Simulation summary

| Compound | Space group | System | measured | Functional | Remark | Result |
|---|---|---|---|---|---|---|
| Ga2AsSb | P3m1 | - | - | rSCAN | - | electronic DOS in a window of about ±0.4 eV centered on the Fermi energy 0.035 states/eV per atom |
| (010) Sc3AlN4 surface | C2/m | 6.2 Å slab | - | r²SCAN | doubtful: the cells may differ in a second way, such as a distortion that only some of them made, so their differences needn't come from the stated change | γ_surf 2.62 J m-2 |
| nevskite (BiSe) | - | Pb_{Bi} (site 3 of 3), doped with 16.7% lead | - | r²SCAN+D3(BJ) | - | calculated E_LUMO − E_HOMO 0.000 eV |
| (110) ZnTe surface | F-43m | 4.3 Å slab | surface energy = 0.56 J/m² ((110) face, fracture energy, fracture experiments) | PBEsol | - | γ_surf 0.28 J m-2 |
| Sc3Cu2AuSi3 | Amm2 | - | - | PBE | - | ΔE_f -0.70 eV atom⁻¹ |
| wurtzite CdTe | P63mc | - | CdTe (F-43m): volume = 34.01 Å³/atom (diffraction) | PET-OMAD-S (machine-learned potential) | - | average volume per atom 34.3 Å³ per atom |
| (10-10) wurtzite GaN surface | - | 11.2 Å slab | - | LDA | doubtful: it includes the strain energy of another functional's geometry | γ_surf 1.84 J m-2 |
| GeSiO4 | Cmmm | (010) surface, 9.2 Å film | - | PET-MAD-S 1.6 (machine-learned potential) | - | γ_surf 1.33 J m-2 |
| metacinnabar (HgS) | - | - | C11 = 81.3 GPa (cubic), C12 = 62.2 GPa (cubic), C44 = 26.4 GPa (β, 300 K) | PET-OMat-S (machine-learned potential) | - | polycrystalline shear modulus in the Voigt-Reuss-Hill approximation 17.30 GPa; aggregate Young's modulus Y (VRH) 46.23 GPa; C11 59.51 GPa; C12 40.67 GPa; C44 25.98 GPa; Voigt-Reuss-Hill Poisson ratio ν_VRH 0.336 |
| MgZn2O3 | I-4m2 | Cu_{Mg}, substitution level 1/5 | - | PBEsol | - | unit-cell edge length a 3.253 Å; lattice constant c 13.39 Å; mean distance between the dopant and its 4 nearest neighbours 1.979 Å; atomic volume change ΔΩ/Ω_0 -0.316 % |
| (11-20) delafossite CuInO2 surface | - | 8.3 Å slab | - | revPBE | - | IP 4.24 eV |
| (110) ScHfCo2 surface | Fm-3m | 6.7 Å slab | - | PBE | - | calculated band gap E_g 0.00 eV |